DFT results

HSE06 run on CdZn2F6 (P42/mnm) finished: calculated smallest direct band-gap energy Eg,dir = 5.61 eV, calculated Eg (with SOC) = 5.60 eV
HSE06 run on BaS (P63/mmc) finished: calculated smallest direct band-gap energy Eg,dir = 3.23 eV, calculated Eg (with SOC) = 3.06 eV; vs measured: BaS (Fm-3m): optical gap 3.88 eV (at an unstated temperature); BaS (NaCl type, Fm-3m): smallest direct gap 3.94 eV (single crystal, 2 K, direct gap at X point)
HSE06 run on Ba2WO2N2 (C2/m) finished: calculated smallest direct band-gap energy Eg,dir = 3.91 eV, calculated Eg (with SOC) = 3.66 eV
HSE06 run on Ba2CdAs2 (Pmmn) finished: calculated smallest direct band-gap energy Eg,dir = 0.99 eV
B3LYP run on Pt₃Mg₂O₈ (No. 166) finished: calculated smallest direct band-gap energy Eg,dir = 3.84 eV, calculated density = 8.11 g/cm^3
HSE06 run on Hf₂CuAg₂NaO₆ (No. 12) finished: calculated smallest direct band-gap energy Eg,dir = 2.57 eV, calculated Eg (with SOC) = 2.57 eV
HSE06 run on Nb₃CsO₈ (No. 2) finished: calculated smallest direct band-gap energy Eg,dir = 4.05 eV, calculated density = 4.27 g/cm^3
HSE06 run on Sn₂PtSr₃O₉ (No. 14) finished: calculated smallest direct band-gap energy Eg,dir = 2.80 eV